DFT results

compound; space group; method; bulk modulus B_0 [GPa]; experiment
gallium sulfide (Ga2S5); #12; r2SCAN+rVV10; 25; -
lanthanum molybdenum germanide (LaMoGe3); #194; DFT (r2SCAN); 117; -
Fe2O(BO3) warwickite; #14; r2SCAN+U; 155; -
lithium tin bromide (LiSnBr3); #161; r2SCAN+rVV10; 16; -
Co3Ge2Si; P1; DFT (r2SCAN); 196; -
In7GaO12; C2/c; DFT (r2SCAN); 172; -
Mg7Sb10O18Br8; P-1; r2SCAN+U+rVV10; 31; -
Sc4Ti3SnO14; R-3m; DFT (r2SCAN); 203; -
titanium niobium aluminum carbide (Ti3NbAl2C2); #156; DFT (LDA); 164; -
iron fluoride (FeF3); #227; r2SCAN+U; 59; FeF3 (R-3c): bulk modulus 12 GPa (powder, high-pressure energy-dispersive X-ray diffraction)
BiOS; #64; DFT (r2SCAN); 91; -
intermetallic BaHg; #221; DFT (r2SCAN); 27; -
CrB-type ScGa; -; DFT (r2SCAN); 83; -
In2BiTe; P-3m1; DFT (r2SCAN); 22; -
RbCO2F; #11; DFT (r2SCAN); 13; -
Ba2GeP2; #14; DFT (r2SCAN); 39; -
Sr8Mn4SnGe7O4S24; Cm; DFT (r2SCAN); 45; -
fresnoite (Ba2TiSi2O8); -; DFT (r2SCAN); 90; bulk modulus 56.9 GPa (fresnoite, single crystal, 298 K, adiabatic)
NaTi2SbO6; #99; DFT (r2SCAN); 69; -
calcium lanthanum molybdenum oxide (Ca16LaMo15O48); #1; r2SCAN+U; 171; -
Ba2Ag(PO4)2; #12; r2SCAN+rVV10; 66; -
Ca2Zn2As3; C2/m; DFT (r2SCAN); 60; -
AlB2-type ThAl2; -; DFT (LDA); 95; -
Ag2CdSnSeS3; Cm; r2SCAN+rVV10; 57; -